Calculated properties

Q: What does rVV10 give for C6H8O2 (space group C2/c) (2 GPa) (remark: without LO-TO splitting)?
A: The highest zone-center phonon is 3137 cm-1.

Q: What does CAM-B3LYP give for C20H13Br2P (space group P-1)?
A: The calculated smallest direct gap is 6.653 eV.

As measured, WC (P-6m2) has a formation enthalpy of -40.2 kJ/mol (298 K).
Q: What does rSCAN give for zinc-blende tungsten carbide?
A: The formation energy is 0.43 eV/atom.

Q: What does GGA-PBEsol give for TiCoGeSi (space group Pmn21)?
A: The density of states within about 0.2 eV of the Fermi level is 0.546 states/eV per atom.

Task: estimate the GGA-PBEsol result for LiY2RuO6 (space group C2/m) (at 20 GPa).
Answer: magnetic moment 0.30 μB/atom

Q: What does r²SCAN give for Rh2Cu3Pt3 (space group C222) (on the lattice of Rh2Ir3Pt3)?
A: The mean distance to the nearest neighbour is 2.707 Å and the mean distance from the Cu site to its 12 nearest neighbours is 2.732 Å.

Q: What does r²SCAN give for HfTiAsB (space group P63mc)?
A: The density of states within about 0.2 eV of the Fermi level is 0.314 states/eV per atom, the shear modulus (Hill average) is 94.16 GPa, the Young's modulus (Hill average) is 233.7 GPa, the elastic constant C11 is 231.4 GPa, the elastic constant C12 is 84.53 GPa and the elastic constant C13 is 111.5 GPa.

Task: estimate the r²SCAN result for CdHfF6 (space group P4/mmm) (P4/mmm order with 67% unlike pairs).
Answer: onset of strong absorption (10 per μm) 7.077 eV, reflectance at 589 nm 2.904 %, refractive index at 589 nm 1.411, extinction coefficient at 589 nm 0.000, refractive index at 193 nm 1.616 and extinction coefficient at 193 nm 0.012

Task: estimate the r²SCAN result for the barium zirconium titanium oxide Ba3ZrTi2O9 (space group Pmm2) (under biaxial strain of +3% in the (010) plane).
Answer: calculated smallest direct gap 3.059 eV

Measurements on unstrained Ta2Se (P4/nmm) find a band gap of 0 eV (a metal, no gap).
Task: estimate the HSE06+D3(BJ) result for Ta2Se (space group P4/nmm) (-1% biaxial strain in the (001) plane).
Answer: calculated band gap 0.00 eV

Q: What does GGA-PBEsol give for the aluminum gold boride AlAuB4 (space group P6/mmm)?
A: The lowest optical phonon at the zone centre (negative if imaginary) is -129.3 cm⁻¹.

Task: estimate the TPSS result for silver thioarsenate (space group Pmn2_1) (remark: doubtful: it includes the strain energy of another functional's geometry).
Answer: formation energy -0.01 eV/atom

Task: estimate the AM05 result for Mo3Ru3AgAl (space group Pmm2) (+4.5% shear strain between [010] and [001]).
Answer: density of states within about 0.2 eV of the Fermi level 0.952 states/eV per atom

Experimentally, HgO (yellow, Pnma) has a formation enthalpy of -90.46 kJ/mol (298 K).
Q: What does HSE give for NaCl-type mercuric oxide (starting from the halite prototype) (remark: doubtful: it includes the strain energy of another functional's geometry)?
A: The formation energy is -0.08 eV/atom.

Q: What does EAM (force field) give for Pd5Ag4 intermetallic (space group C2/m)?
A: The bulk modulus is 150 GPa.

Task: estimate the CAM-B3LYP result for Zr2Hf2S7Se (space group Cm).
Answer: calculated smallest direct gap 3.747 eV